crystal; space group; method; volume [Å³ per atom]; lab value
Ruddlesden-Popper Ba2SnO4; I4/mmm; DFT-HSE06; 16; volume = 16.17 Å³/atom (diffraction)